Computed values

## Sn3Ge8Si (space group P3m1)
r2SCAN results
remark: without LO-TO splitting
top zone-centre optical mode: 371 cm-1

## Ir7Sn (space group Fm-3m)
PBEsol results
electron-phonon resistivity at 300 K: 9.4 μΩ-cm

## Sn4TiS4Se6 (space group P3m1), at a pressure of 1 GPa
rVV10 results
wavenumber of the lowest-lying optical phonon at the Brillouin zone centre (negative if imaginary): -38.83 cm-1

## MnPt2 (space group Immm), on the lattice of VPt2
r2SCAN+rVV10 results
computed band gap: 0.00 eV

## CdBe4S2Se3 (space group Imm2), -3% uniaxial deformation along [010]
r2SCAN results
longest Cd–neighbour distance in the first coordination sphere: 2.598 angstrom
mean lateral strain ε_lat: 0.645 %

## HfTiNbGa (space group P4mm)
HSE06 results
heat of formation: -0.26 eV per atom

## ZrIn3 (space group I4/mmm), +2.4% biaxial (001) strain at constant perpendicular cell length
PET-MAD-S 1.6 (machine-learned potential) results
remark: without LO-TO splitting
top zone-centre optical mode: 165 cm-1

## orthorhombic BaSi2 (space group Pnma)
SG4 results
cell volume per atom: 27.4 A^3/atom
experiment: volume 29.03 Å³/atom (diffraction)

## TiNi3Zn2 (space group P4/mmm)
r2SCAN results
heat of formation: -0.30 eV per atom

## Re3S5Te (space group Cm)
rVV10 results
near-Fermi-level density of states (DOS, window half-width ≈ 0.4 eV): 0.562 states/eV per atom
maximum phonon frequency at Γ (simulation cell): 374.9 cm-1

## PbCdSn2Se4 (space group Pmmm)
LDA results
cell volume per atom: 25.0 A^3/atom

## LaCuAgGe2 (space group I-4m2)
PBEsol results
near-Fermi-level density of states (DOS, window half-width ≈ 0.2 eV): 0.267 states/eV per atom
GH: 53.96 GPa
isotropic Young's modulus in the Voigt–Reuss–Hill (VRH) scheme: 137.1 GPa
elastic stiffness coefficient c11: 167.7 GPa
elastic stiffness coefficient c12: 53.60 GPa
elastic stiffness coefficient c13: 73.65 GPa

## Pb3CdS2Se2 (space group R3m), +1.2% shear strain between [11-20] and [1-100]
HSE06 results
computed band gap: 1.01 eV

## LiC2O2 (space group C2/m), +1% biaxial strain in the (010) plane
HSE06 results
computed direct gap Eg,dir: 4.118 eV
strain energy: 0.686 meV per atom
⟨σ∥⟩ (tension positive): 0.957 GPa

## Y3Sc2InN6 (space group Cmmm)
PBEsol results
wavenumber of the lowest-lying optical phonon at the Brillouin zone centre (negative if imaginary): -101.8 cm-1

## beta1-Cu3Al, +2% uniaxial deformation along [001]
EAM (force field) results
wavenumber of the lowest-lying optical phonon at the Brillouin zone centre (negative if imaginary): 156.9 cm-1

## YCo2SiAs (space group I4mm)
HISS results
cell volume per atom: 14.9 A^3/atom

## Al2S3 (space group I41md)
PET-MAD-S 1.6+D3(BJ) (machine-learned potential) results
κl,avg (300 K): 8.701 W/(m·K)
lattice contribution to the thermal conductivity normal to the c axis at 300 K: 8.686 W/(m·K)
κL along the c axis at 300 K: 8.733 W/(m·K)
isotopically pure lattice thermal conductivity κ_pure at 300 K, averaged over x, y and z: 8.752 W/(m·K)

## Zr7Cr (space group Cmmm)
SevenNet-0 (machine-learned potential) results
heat of formation: 0.09 eV per atom

## Pt10PbGe (space group P-1)
PBEsol results
remark: without LO-TO splitting
top zone-centre optical mode: 212 cm-1

## CdZrSeO6 (space group P312)
LDA results
computed band gap: 0.94 eV

## Mg2ScSn (space group P4/mmm), -1.2% biaxial strain in the (001) plane
r2SCAN results
remark: without LO-TO splitting
top zone-centre optical mode: 281 cm-1

## Rh2Ru (space group Immm), at the lattice parameters of Rh2Ni
LDA results
computed band gap: 0.00 eV

## LaPdSi (space group P-6m2), +2.4% uniaxial deformation along [1-100]
r2SCAN results
near-Fermi-level density of states (DOS, window half-width ≈ 0.2 eV): 0.718 states/eV per atom
average Fermi velocity: 3.956 10⁵ m/s
strain energy: 3.420 meV per atom
longitudinal stress in uniaxial tension (+) or compression (−): 1.915 GPa